compound & space group & system & theory & remark & result & measured \\
\hline
AlSb & - & sheet, +1.5% uniaxial strain in its plane, at right angles to a shortest lattice vector & PBE & doubtful & energy relative to the unstrained cell -0.974 meV/atom & - \\
TiVO4 & I-4m2 & +1.5% biaxial strain in the (001) plane & MACE-MPA-0 (machine-learned potential) & - & energy relative to the unstrained cell 3.518 meV/atom; mean in-plane stress, positive in tension 3.174 GPa & - \\
InCl & Cmcm & - & r²SCAN+rVV10 & - & computed band gap 1.36 eV & - \\
TiWN2 & P4/mmm & - & PBE & - & volume 9.9 Å³/atom & - \\
RbLaS2 & R-3m & ε_[0001] = +0.8%, uniaxial & PBE+D3(BJ) & - & hole mass (harmonic mean over directions) 0.709 m_e; energy relative to the unstrained cell 0.314 meV/atom; uniaxial stress, positive in tension 0.418 GPa & - \\
Hf3C2 & P6_3/mmc & external pressure of 3 GPa & r2SCAN & - & density of states within about 0.2 eV of the Fermi level 0.242 states/eV per atom & - \\
RuNiAl3 & I4mm & +2% biaxial strain in the (110) plane & SCAN & - & density of states within about 0.2 eV of the Fermi level 0.297 states/eV per atom & - \\
Ta2W2MoN5 & P3m1 & biaxially strained by +0.8% in the (0001) plane & PET-MAD-S 1.6 (machine-learned potential) & - & energy relative to the unstrained cell 2.409 meV/atom; mean in-plane stress, positive in tension 4.571 GPa & - \\
TaZr2C3 & I4/mmm & in the unit cell of TaZr2N3 & PBE & - & computed band gap 0.00 eV & - \\
CuFeI4 & Cm & biaxially strained by -3% in the (001) plane & rev-vdW-DF2 & - & net magnetic moment 0.62 μB/atom & - \\
Mo4SSe7 & Pm & biaxially strained by -0.75% in the (001) plane & HSE06@PBE & - & computed smallest direct gap 1.487 eV & - \\
Cs2SnI6 double perovskite & - & ε_[111] = -0.75%, uniaxial & PBE & doubtful: the gap is so narrow that the bands may be inverted & hole mass (harmonic mean over directions) 0.993 m_e & - \\
Fe2Ru3Ni3 & Pmmm & - & PET-OMat-S (machine-learned potential) & - & volume 12.2 Å³/atom & - \\
ZrGeO4 & Cmmm & - & SevenNet-l3i5 (machine-learned potential) & - & lowest optical phonon at the zone centre (negative if imaginary) 139.4 cm⁻¹ & - \\
Ti3Ni3GeSi2 & P-62m & external pressure of 12 GPa & PBEsol & - & volume 12.3 Å³/atom & - \\
HfPbSi2O8 & I-4m2 & - & PBEsol & - & hole mass (harmonic mean over directions) 2.332 m_e & - \\
WMoO6 & - & sheet, +2.4% biaxial strain in its plane & PBE & - & energy relative to the unstrained cell 17.18 meV/atom; mean in-plane stress, positive in tension 6.502 N/m & - \\
MgZn3S3Te & P3m1 & ε_[11-20] = +1.5%, uniaxial & MACE-MPA-0 (machine-learned potential) & - & volume 23.3 Å³/atom & - \\
SrAg4BaO4 & C2 & - & r²SCAN+rVV10 & doubtful: it includes the strain energy of another functional's geometry & formation energy -1.27 eV/atom & - \\
WMo2N3 & P-3m1 & -3% uniaxial deformation along [1-100], cell otherwise fixed & PBEsol & doubtful & energy relative to the unstrained cell 19.35 meV/atom & - \\
Sc2S2Se & I-4m2 & at 6 GPa & LDA & - & volume 21.2 Å³/atom & - \\
HfTa2NbC4 & Cm & biaxially strained by -2.25% in the (001) plane & PET-MAD-S 1.6 (machine-learned potential) & - & energy relative to the unstrained cell 19.58 meV/atom; mean in-plane stress, positive in tension -12.59 GPa & - \\
WC-type NbN & P-6m2 & - & PBE & doubtful: it includes the strain energy of another functional's geometry & energy relative to the rocksalt structure -180.7 meV/atom & - \\
InGaAl2P4 & Pm & +0.75% uniaxial strain along [010] & PBEsol & - & computed smallest direct gap 1.387 eV & - \\
GdIr3 & R-3m & - & SCAN & - & net magnetic moment 1.75 μB/atom & - \\
BaMnSb2 & I4/mmm & - & WC & - & volume 29.0 Å³/atom & volume = 31.22 Å³/atom (diffraction) \\
NiAg2Al5 & Pmm2 & biaxially strained by +2.4% in the (001) plane & r2SCAN & - & computed band gap 0.00 eV & - \\
MgCdZnS3 & P3m1 & biaxially strained by +2.4% in the (0001) plane & PBE & - & volume 23.8 Å³/atom & - \\
CrMoC2 & P4/mmm & in the unit cell of CrTaC2 & PET-OMat-S (machine-learned potential) & - & bulk modulus 176 GPa & - \\
KAgBrI & R3m & at 1.5 GPa & HSE06@PBE & - & computed band gap 3.31 eV & - \\
CdZnSe2 & R3m & in the unit cell of CdZnS2 & PBE & - & mean distance to the nearest neighbour 2.423 Å; mean distance from the Se site to its 4 nearest neighbours 2.471 Å & - \\
Al2PSb & P3m1 & ε_[11-20] = -1%, uniaxial & HSE06@PBE & - & computed band gap 0.85 eV & - \\